Computed values

[HSE] GaTlF6 [R-3, No. 148], (0001)-plane biaxial strain: +3%: theoretical VBM–CBM gap = 4.9 eV
[EAM (force field)] A15 Zr3Au [Pm-3n], +3% biaxial strain in the (111) plane: V/N = 23 Å3/atom; vs experiment: unstrained Zr3Au (Pm-3n): volume 20.64 Å³/atom (diffraction)
[TM] ScCoAlGa [Cmc21] (remark: doubtful: it includes the strain energy of another functional's geometry): formation energy per atom = -0.6 eV/atom
[MACE-MPA-0 (machine-learned potential)] Cu2Fe [P21/m, No. 11], shear strain of +1.5% between the [100] and [010] directions (remark: not the ground state): ΔE vs. the undeformed cell = 0.750 meV/atom, shear stress τ = 1.329 GPa